Computed values

Q: What does r2SCAN+D3(BJ) give for C10H9NO2 (P21, no. 4) (pressure: 4 GPa)?
A: The lowest ω_opt(Γ) (< 0 if imaginary) is 51.06 cm^-1.

Task: estimate the DFT (PBEsol) result for Ni2CuSe6 (C2/m, no. 12) (+1% strain applied along the [010] axis).
Answer: near-Fermi-level density of states (DOS, window half-width ≈ 0.2 eV) 0.557 states/eV per atom

Task: estimate the MACE-MPA-0 (machine-learned potential) result for TiTaW3 (Fmm2, no. 42).
Answer: modulus of rigidity (Hill average) 85.68 GPa, aggregate Young's modulus Y (VRH) 230.3 GPa, Poisson's ratio νH in the Hill approximation 0.344, longitudinal acoustic velocity (polycrystalline average) 4.789 km s⁻¹, shear sound speed (polycrystalline) 2.337 km s⁻¹ and Debye characteristic temperature from elastic data 306.9 K

Task: estimate the DFT (PBEsol) result for BaMo2O4 (I41/amd, no. 141) (at the lattice parameters of CaMo2O4).
Answer: mean nearest-neighbor separation 2.090 angstrom and average distance from the Ba site to its 4 nearest neighbors 2.346 angstrom

Task: estimate the DFT (PBEsol) result for delta-MoN (P63mc, no. 186) (pressure: 10 GPa).
Answer: V/N 9.6 A^3/atom
In the lab, MoN (P63mc) at ambient pressure shows a volume of 10.01 Å³/atom (diffraction).

Q: What does DFT (PBEsol) give for ordered Sc0.75In0.25N (C2/c, no. 15) ((001) biaxial strain, ε = -1.5%)?
A: The effective mass of electrons is 0.39 mₑ.

Task: estimate the HSE06 hybrid DFT result for K5AgO2Po (P4/mmm, no. 123).
Answer: formation energy -0.98 eV atom⁻¹

Task: estimate the r2SCAN meta-GGA result for a 2D sheet of PbI2 (isotropic in-plane strain of +0.5%).
Answer: effective mass of electrons 0.29 mₑ

Q: What does r2SCAN meta-GGA give for Hf2MnNi2 (Immm, no. 71)?
A: The spectral reflectance at 589 nm is 55.16 %, the real refractive index (589 nm) is 3.240, the imaginary refractive index (589 nm) is 3.305, the real refractive index (193 nm) is 1.325 and the imaginary refractive index (193 nm) is 1.982.

Q: What does r2SCAN meta-GGA give for PtTi (P213, no. 198) (at the lattice parameters of PtAl)?
A: The longitudinal acoustic velocity (polycrystalline average) is 4.671 km s⁻¹, the shear sound speed (polycrystalline) is 0.763 km s⁻¹ and the Debye characteristic temperature from elastic data is 106.6 K.

Q: What does r2SCAN meta-GGA give for ordered GaAs0.4Sb0.6 (I-4m2, no. 119) (+2.4% strain along [110], no Poisson relaxation)?
A: The E_strained − E_unstrained is 4.264 meV per atom and the tension-positive uniaxial stress is 2.269 GPa.

Task: estimate the r2SCAN meta-GGA result for Mn2B3 (P63/mmc).
Answer: formation energy -0.11 eV atom⁻¹

Task: estimate the DFT (PBEsol) result for HgPb3Se2Te2 (Cmmm).
Answer: formation energy -0.33 eV atom⁻¹

Task: estimate the DD-r2SCANH result for sulvanite Cu3VS4.
Answer: calculated minimum direct band gap 2.458 eV

Q: What does r2SCAN+rVV10 give for V6GeSi (Pm-3) (at 6 GPa)?
A: The near-Fermi-level density of states (DOS, window half-width ≈ 0.2 eV) is 1.397 states/eV per atom.

Q: What does HSE06 hybrid DFT give for LiS (P63/mmc, no. 194) ((0001) biaxial strain, ε = +1.5%)?
A: The lattice strain Δd/d0 of the (0001) planes is -0.132 %.

Task: estimate the DFT-LDA result for Hg2ZnTe3 (P-3m1, no. 164).
Answer: formation energy -0.11 eV atom⁻¹

Task: estimate the PET-OMat-S (machine-learned potential) result for Ir2BiAsS2 (P21, no. 4).
Answer: formation energy -0.34 eV atom⁻¹

Q: What does SevenNet-l3i5 (machine-learned potential) give for Y2ScAlO6 (R-3)?
A: The modulus of rigidity (Hill average) is 68.33 GPa, the aggregate Young's modulus Y (VRH) is 176.4 GPa, the elastic stiffness coefficient c11 is 301.9 GPa, the elastic stiffness coefficient c12 is 131.4 GPa, the elastic stiffness coefficient c13 is 52.74 GPa and the elastic stiffness coefficient c33 is 224.9 GPa.

Task: estimate the DFT (PBEsol) result for NbS (P4/nmm, no. 129).
Answer: bulk modulus K 162 GPa

Task: estimate the GW (G₀W₀@HSE06) result for Ti4Co3IrP4 (P-43m, no. 215) (at the lattice parameters of Ti4Co3IrAs4).
Answer: calculated band gap 1.56 eV

Q: What does DFT (PBEsol) give for SrRuAl2 (Cmcm) (remark: without LO-TO splitting)?
A: The highest-frequency Γ mode without LO–TO splitting is 331 cm^-1.

Task: estimate the r2SCAN+rVV10 result for VW3Se5Te3 (P3m1, no. 156).
Answer: calculated band gap 0.00 eV

Q: What does MACE-MPA-0 (machine-learned potential) give for HfTi2PdNi3As4 (Pm)?
A: The formation energy is -0.70 eV atom⁻¹.

Task: estimate the PET-OMAD-S+D3(BJ) (machine-learned potential) result for Sr2CaBr6 (C2/m, no. 12) (-1.5% strain applied along the [001] axis).
Answer: V/N 31.2 A^3/atom

Q: What does WC give for Ba2BiBr (R-3m, no. 166)?
A: The effective mass of electrons is 0.42 mₑ.

Q: What does DFT-LDA give for Ac2SiI2 (P-3m1, no. 164) (remark: doubtful: the gap is so narrow that the bands may be inverted)?
A: The hole effective mass mh* harmonically averaged over directions is 0.357 mₑ.

Q: What does SCAN+rVV10 give for phi-AgIn2 (I4/mcm) (-0.75% uniaxial strain along [001])?
A: The near-Fermi-level density of states (DOS, window half-width ≈ 0.2 eV) is 0.385 states/eV per atom.

Task: estimate the HSE06 hybrid DFT result for BaPd3Ge (Imma, no. 74).
Answer: V/N 21.9 A^3/atom

Task: estimate the DFT (PBEsol) result for Fe7InN2 (Fm-3m, no. 225) ((001) biaxial strain, ε = -0.75%) (remark: doubtful).
Answer: near-Fermi-level density of states (DOS, window half-width ≈ 0.2 eV) 1.189 states/eV per atom, E_strained − E_unstrained 0.657 meV per atom and direction-averaged in-plane stress σip (positive for tension) -1.653 GPa

Task: estimate the HSE06 hybrid DFT result for Ca3As2 (P63/mmc, no. 194).
Answer: D_calc 2.710 g/cm³, mean nearest-neighbor separation 2.862 angstrom, lattice parameter a 4.856 angstrom, lattice parameter c 16.20 angstrom and average distance from the As site to its first coordination shell 2.948 angstrom
Measurements on Ca3As2 (phase not stated) find a density of 3.031 g/cm³ (298 K).

Q: What does HSE06 hybrid DFT give for TiCoNiAl (F-43m, no. 216)?
A: The near-Fermi-level density of states (DOS, window half-width ≈ 0.4 eV) is 0.164 states/eV per atom and the DOS spin polarization near EF is 99.74 %.